With r2SCAN+U, we obtain for CoSr2RaO5 [I4/mcm] a hole eff. mass (ab plane) of 30 m0 and an effective mass of holes in the c direction of 0.39 m0.
With r2SCAN, we obtain for CuPd2Ti [Pmmn] a wavelength of the dip in reflectivity of 460 nm and a reflectance at the local minimum of the reflection spectrum of 52 %.
Calculations on La3SnO [C2/m] with r2SCAN+rVV10 yield an average imaginary part of the interband relative permittivity (800–2500 nm) of 25.
Calculations on Al6PdSi2 [P-62m] with r2SCAN yield a lightness in the CIE L*a*b* color space of 87, a color coordinate a* of -1, a b* value of -2 and a chroma C* of 2.
With r2SCAN, we obtain for Nb2V5W4 [P-1] a stiffness matrix element C11 of 317 GPa, a stiffness matrix element C12 of 189 GPa, a stiffness matrix element C13 of 190 GPa, a stiffness matrix element C22 of 300 GPa, a stiffness matrix element C23 of 190 GPa and a stiffness matrix element C33 of 303 GPa.
With r2SCAN, we obtain for Mg3Ag4Ga [R-3m] a real part of the relative permittivity at 633 nm of -7.4 and an ε″(633 nm) of 22.
Calculations on GaAgTeS [I212121] with GW (G₀W₀@r2SCAN) yield a calculated minimum direct band gap of 1.76 eV, a QP renormalization factor Z_VBM of 0.77, a quasiparticle renormalization factor Z at the CBM of 0.79, a calculated fundamental gap including spin–orbit effects of 1.66 eV and a calculated lowest direct energy gap with spin–orbit effects of 1.66 eV.
Calculations on Co9HfSc2 [R-3m] with r2SCAN yield a magnetisation μ0M of 0.88 T and a spin polarization of the density of states at the Fermi level of -62 %.
Calculations on SnTlF7 [P21/c] with r2SCAN yield an average atomic basin volume of thallium from Bader analysis of 13.6 Å³, an average atomic basin volume of tin from Bader analysis of 9.2 Å³ and an average atomic basin volume of fluorine from Bader analysis of 14.3 Å³.
With r2SCAN shifted to the HSE06 gap, we obtain for Ir4Ta3LiSb4 [I-42m] an ordinary refractive index at 589 nm of 4.58 and a n (E ∥ c, λ = 589 nm) of 4.71.
With r2SCAN, we obtain for Ho2CF2 [P-3m1] an average atomic basin volume of holmium from Bader analysis of 14.0 Å³, an average atomic basin volume of carbon from Bader analysis of 18.9 Å³ and an average atomic basin volume of fluorine from Bader analysis of 12.3 Å³.
With HSE06, we obtain for SnIn2FeO6 [P1] a largest magnitude of the magnetisation integrated over one Fe-centred atomic sphere of 3.43 μ_B.
With r2SCAN, we obtain for Mo3C2 [R-3c] a 400–700 nm absorption cross section per volume of a sphere in water in the small-particle limit of 13 μm²/μm³ and a 700–1350 nm absorption cross section per volume of a sphere in water in the small-particle limit of 3.9 μm²/μm³.
With r2SCAN, we obtain for PdRu3Ti4 [Pmmm] a product of resistivity and electron mean free path along the least favourable axis of 28.2 ×10⁻¹⁶ Ω m².
Calculations on Ag4Ca3Sr2 [P21/c] with r2SCAN yield a product of resistivity and electron mean free path along the least favourable axis of 31.0 ×10⁻¹⁶ Ω m².
Calculations on Ti3TlN [Pm-3m] with r2SCAN yield a stiffness matrix element C11 of 254 GPa, a stiffness matrix element C12 of 103 GPa and a stiffness matrix element C44 of 70.4 GPa.
With r2SCAN+rVV10, we obtain for Np3LiRb3Se8 [R-3m] a distance to the convex hull of 54 meV atom⁻¹, an energy of cohesion of 4.26 eV atom⁻¹, a crystal density of 5.59 g/cm³ and a ΔEf with SOC of -1.555 eV atom⁻¹.
Calculations on Zn2CaN2 [P-3m1] with r2SCAN yield a B/G of 1.50, a longitudinal speed of sound of 6.88 km/s, a speed of sound (transverse waves) of 4.09 km/s, a Debye sound velocity vD of 4.53 km/s, a θD of 585 K and a lower limit of lattice thermal conductivity of 1.6 W/mK.
Calculations on In2SbTe [P4/mmm] with r2SCAN+rVV10 yield an electron occupation of the 5s subshell per indium atom of 1.3, an occupied In 5s band center relative to the Fermi level of -5.03 eV, an electron occupation of the 5p subshell per indium atom of 1.7, an electron occupation of the 5s subshell per antimony atom of 1.6, an occupied Sb 5s band center relative to the Fermi level of -8.97 eV and an electron occupation of the 5p subshell per antimony atom of 3.4.
Calculations on Ga2Au2La [I4/mmm] with r2SCAN yield a calculated fundamental gap including spin–orbit effects of 0.00 eV.
Calculations on Na3U2TiN6 [C2/m] with r2SCAN yield a largest magnetic moment from the spin density integrated over an atomic sphere of 0.44 μ_B.
With HSE06, we obtain for FeBaAtO6 [P312] a calculated minimum direct band gap of 2.05 eV and a calculated fundamental gap including spin–orbit effects of 2.04 eV.
With r2SCAN, we obtain for MgAl2O4 [R3m] an atomic volume of 9 Å3/atom. As measured, MgAl2O4 (Fd-3m) has a volume of 9.87 Å³/atom (diffraction).
With r2SCAN, we obtain for Ni6Nb6Ta [R-3m] an electric field gradient Vzz at Ta of -13.4 ×10²¹ V/m², a ηQ(Ta) of 0.00, a magnitude of the Ta quadrupole coupling constant of 1023 MHz, a max. NQR freq. (Ta) of 219 MHz, an electric field gradient Vzz at Ni of -0.90 ×10²¹ V/m² and a ηQ(Ni) of 0.20.